A neutral Y vacancy (V<sub>Y</sub>) (site 1 of 2) in Y<sub>2</sub>TaNbO<sub>8</sub> [C2, monoclinic] (24-atom simulation cell) was studied in r²SCAN, where its mean outward displacement of first-shell atoms from the defect site equals 0.164 Å and its maximum host-atom displacement equals 0.316 Å.
Within GGA-PBE, the (110) surface of Nb2WMo2 [C2/m] (4.2 Å film) is found to have a work function Φ of 4.2 eV.
An In-on-Ti substitution (In<sub>Ti</sub>) in PbTiO<sub>3</sub> [Cmm2, orthorhombic] (25% In doping, -0.5% biaxial strain in the (110) plane) was studied in GGA-PBEsol, where its length of lattice vector a equals 5.453 Å, its lattice parameter b equals 5.584 Å, its c-axis lattice parameter equals 4.172 Å, its avg. dopant–NN distance (5 neighbors) equals 2.107 Å and its relative variation of the volume per atom equals 1.618 %.
Within PBE+D3(BJ), a 2D slab of GaSe is found to have an electron affinity (EA) of 3.7 eV.
Within PBE+D3(BJ), NdLaTe<sub>6</sub> [Amm2, orthorhombic] is found to have a length of lattice vector a of 4.356 Å, a lattice parameter b of 4.361 Å, a c-axis lattice parameter of 25.77 Å, a mass density of 7.115 g/cm³, an avg. NN distance r<sub>NN</sub> of 3.146 Å and a mean spacing of neighbouring layers of 12.88 Å.
Bi substituting for Se (next to 3 Mo) in TaMoS2Se2 [P3m1] (1 in 8) was studied in GGA-PBE, where its electronic density of states near the Fermi level (within about 0.4 eV) equals 0.491 states/eV per atom.
Within AM05, the (001) face of CoNi<sub>2</sub>Si<sub>6</sub> [Immm, orthorhombic] (22.6 Å slab) is found to have a work function Φ of 4.8 eV.
Within PBEsol0, Ga<sub>3</sub>Al<sub>3</sub>As<sub>3</sub>SbP<sub>2</sub> [P31m, trigonal] (remark: doubtful: it includes the strain energy of another functional's geometry) is found to have an alloy formation enthalpy from the P3m1 parent compounds GaAlAsSb and GaAlAsP of -5.570 meV/atom.
The (100) face of ZrSiO<sub>4</sub> [I-4m2, tetragonal] (9.3 Å slab) was studied in r²SCAN (remark: doubtful: it includes the strain energy of another functional's geometry), where its surface formation energy equals 0.9 J/m².
Within GGA-PBE, the (010) surface of ZrGe2 [Cmcm] (14.9 Å film) (remark: doubtful: it includes the strain energy of another functional's geometry) is found to have a surface formation energy of 1.2 J/m².
Within GGA-PBEsol, a Ga-on-Sb substitution (Ga<sub>Sb</sub>) (site 2 of 2) in Au<sub>3</sub>Sb<sub>4</sub>Sn<sub>2</sub> [P-3m1, trigonal] (6.25% Ga doping) is found to have an electronic density of states near the Fermi level (within about 0.4 eV) of 0.363 states/eV per atom.
When InP (F-43m) is measured, the ionisation energy is 5.7 eV (photoemission threshold). Within revPBE+D3(BJ), the (10-10) face of wurtzite InP [P6<sub>3</sub>mc, hexagonal] (14.6 Å slab) is found to have an ionization potential (IP) of 5.0 eV.
The (101) surface of L10 PdPt [P4/mmm] (6.7 Å film) was studied in r2SCAN+D3(BJ)-ATM, where its electronic density of states near the Fermi level (within about 0.2 eV) equals 1.899 states/eV per atom.
Experimentally, Ge (Fd-3m) has a volume of 22.64 Å³/atom (298 K, diffraction). Ge was studied in DFT-LDA, where its volume equals 22 Å^3/atom.
A neutral Zn-on-In antisite in CdZnIn4O8 [F-43m] (28-atom cell) was studied in GGA-PBE, where its mean outward displacement of first-shell atoms from the defect site equals -0.054 Å and its maximum host-atom displacement equals 0.091 Å.
Within GGA-PBEsol, a neutral O vacancy (V<sub>O</sub>) in cubic perovskite SrSiO<sub>3</sub> (40-atom supercell, referenced to the pure elements) is found to have a ΔE<sub>f</sub> of 5.9 eV.
Within PET-OMat-S+D3(BJ) (machine-learned potential), a P-on-S substitution (P<sub>S</sub>) in In<sub>4</sub>Te<sub>2</sub>SeS [P3m1, trigonal] (site fraction 1/4) is found to have a ΔE<sub>sub</sub> of 1.4 eV.
A 2D slab of InSbTe<sub>3</sub> [R3m, rhombohedral] (2 monolayers) was studied in PBEsol+D3(BJ) (remark: doubtful), where its electronic density of states near the Fermi level (within about 0.2 eV) equals 0.114 states/eV per atom.
Sb substituting for Si (4-fold site) in ZrNiGeSi [Pm] (25% Sb) was studied in GGA-PBEsol, where its electronic density of states near the Fermi level (within about 0.4 eV) equals 0.546 states/eV per atom.
The (11-20) face of NiCuAl [P3m1, trigonal] (6.6 Å slab) was studied in GGA-PBE (remark: doubtful: it includes the strain energy of another functional's geometry), where its surface formation energy equals 1.5 J/m².
A neutral Ta vacancy (V<sub>Ta</sub>) in TaMo<sub>2</sub>CrN<sub>4</sub> [P-6m2, hexagonal] (32-atom supercell, referenced to the pure elements) was studied in PET-OMat-S (machine-learned potential), where its ΔE<sub>f</sub> equals 2.7 eV.
Within PBE+D3(BJ), an As-on-Se substitution (As<sub>Se</sub>) (next to 3 Ta) in TaWS<sub>2</sub>Se<sub>2</sub> [P3m1, trigonal] (12.5% As doping) is found to have an electronic density of states near the Fermi level (within about 0.4 eV) of 0.385 states/eV per atom.
Within GGA-PBEsol, VNbN<sub>2</sub> [P-6m2, hexagonal] is found to have an electronic density of states near the Fermi level (within about 0.2 eV) of 0.170 states/eV per atom and an average Fermi velocity of 2.464 10⁵ m/s.
Within CHGNet 0.3.0 (machine-learned potential), the (110) face of hawleyite (CdS) (6.2 Å slab) is found to have a surface formation energy of 0.2 J/m².